Calculated properties

crystal	space group	functional	formation energy [eV/atom]	measured
RbPd3Pb2	P6/mmm	DFT-r2SCAN	-0.26	-
cubic strontium monobromide (SrBr)	Fm-3m	DFT-PBE	-1.33	-
monoclinic HfTi2O6	C2/m	r2SCANh	-3.30	-
tetragonal KFe2As2	I4/mmm	DFT-PBE	-0.31	-
trigonal Y2As	P-3m1	DFT-PBE	-0.91	-
orthorhombic Rb2CuVS4	Fddd	DFT-r2SCAN	-1.22	-
triclinic Bi2CoFeO6	P1	r2SCAN+U	-1.38	-
monoclinic Hg2Co3O7	Cm	DFT-r2SCAN	-0.93	-
tetragonal CdAsP	P4122	r2SCAN+rVV10	-0.13	-
orthorhombic Cs2AgTaS4	Fddd	HSEsol	-1.18	-
orthorhombic Sr3Cr10O16	Pmm2	r2SCAN+U	-2.44	-
B4 magnesium sulfide	-	DFT-PBE	-1.44	MgS (Fm-3m): formation enthalpy -345 kJ/mol (298 K, thermochemical tables)
tetragonal CuPd2F6	P42/mnm	DFT-r2SCAN	-1.51	-
monoclinic lithium carbonate (Li2CO3)	Cc	r2SCAN0	-2.05	Li2CO3 (monoclinic, C2/c): formation enthalpy -1215.5 kJ/mol (298 K)
Cs3PO3S	P213	DFT-r2SCAN	-2.08	-
orthorhombic BaSrPdO3	Imm2	DFT-r2SCAN	-2.22	-
Ba3Sn2O5(OH)4	C2/m	r2SCAN+rVV10	-2.11	-
monoclinic Cu2SnTe3	Cc	DFT-HSE06	-0.25	Cu2SnTe3 (phase not stated): formation enthalpy -118.7 kJ/mol, or -0.205 eV/atom (298 K, EMF)
TiMo2AlC2 MAX phase	-	DFT-r2SCAN	-0.52	-
tetragonal EuSb2O4Cl	P4/mmm	r2SCAN+rVV10	-2.06	-
triclinic Al2V3Mo7O18	P1	DFT-HSE06	-2.17	-
tetragonal YMnO4	I41/amd	DFT-PBE	-2.43	-
tetragonal Li2Mn3Te4	I-42m	r2SCAN+rVV10	-0.75	-
monoclinic BiAsPoSe2	P21/c	r2SCAN+rVV10	-0.16	-
NiTiO3	Imm2	r2SCAN+U	-2.40	NiTiO3 (R-3): formation enthalpy -1202.4 kJ/mol (298 K)
tetragonal Sc2Sb	P4/nmm	DFT-PBE	-0.79	-
monoclinic La2BNI2	Cm	r2SCAN+rVV10	-1.39	-
monoclinic BaAgP7	P21	DFT-r2SCAN	-0.36	-
CrSiSe3	R-3	r2SCAN+rVV10	-0.67	-
rhombohedral BaCo(CO3)2	R-3	DFT-r2SCAN	-1.89	-
half-Heusler FeZrTe	-	r2SCAN+rVV10	-0.47	-
KPd3As2	R-3m	DFT-r2SCAN	-0.36	-